1. In2AgSn2 (P3m1): PET-OMat-S (machine-learned potential) (remark: doubtful: it relaxed to a cell whose proportions differ from the given one's by over 8%) bulk modulus 37 GPa
2. CuCdAlS3 (Cm): SCAN theoretical smallest direct gap 1.056 eV
3. Sr3GeO (Imma), on the lattice of Ba3GeO: r2SCAN meta-GGA (remark: without LO-TO splitting) highest zone-center phonon frequency 245 cm⁻¹
4. NaNbO2 (P63/mmc): DFT (PBEsol) elastic constant C33 298.1 GPa, elastic constant C44 50.79 GPa, Poisson's ratio (Hill average) 0.246, longitudinal speed of sound in a polycrystal 7.051 km/s, transverse speed of sound in a polycrystal 4.090 km/s, elastic Debye temperature 607.5 K
5. Be2ZnCdS4 (Pc): HSE06 hybrid DFT volume 18.0 Å³ per atom
6. Rh2Sb (Fm-3m): WC density of states within about 0.2 eV of the Fermi level 0.418 states/eV per atom, mean Fermi velocity 7.073 10⁵ m/s
7. AlAsO4 (I-4): PET-OMat-S+D3(BJ) (machine-learned potential) volume 16.1 Å³ per atom [measured: AlAsO4 (P3121): volume = 13.63 Å³/atom (293 K, diffraction)]
8. TiCu2Al2 (I4/mmm): r2SCAN meta-GGA net magnetic moment 0.17 μB per atom
9. Hf2SnPtSe8 (P2/m), +2.4% uniaxial strain along [100], other dimensions held: HSE06+D3(BJ) density of states within about 0.4 eV of the Fermi level 0.109 states/eV per atom, energy relative to the unstrained cell 4.130 meV/atom, uniaxial stress, positive in tension 2.307 GPa
10. Ni4BP (P4/mmm): HSE06 hybrid DFT density of states within about 0.2 eV of the Fermi level 0.314 states/eV per atom
11. ScAlPAs (R3m), +0.5% biaxial strain in the (11-20) plane: r2SCAN meta-GGA (remark: without LO-TO splitting) highest zone-center phonon frequency 419 cm⁻¹
12. Ta3W4Ru (Pmm2): DFT (PBEsol) lowest optical phonon at the zone centre (negative if imaginary) 91.62 cm⁻¹, electron-phonon coupling constant λ 0.575, electrons' mean free path at 300 K 3.194 nm
13. K2Al2Se3Te (C2): r2SCAN meta-GGA (remark: without LO-TO splitting) highest zone-center phonon frequency 375 cm⁻¹
14. Cu3Au-type ScIr3: r2SCAN meta-GGA density of states within about 0.2 eV of the Fermi level 0.980 states/eV per atom, mean Fermi velocity 4.125 10⁵ m/s, Drude plasma energy (mean over directions) 6.480 eV, resistivity times mean free path, ρλ (mean over directions) 6.215 10⁻¹⁶ Ω m²
15. TiSn3S4Se4 (P3m1): rVV10 lowest optical phonon at the zone centre (negative if imaginary) 39.96 cm⁻¹
16. LiAgTe (P-6m2): r2SCAN+SOC volume 26.1 Å³ per atom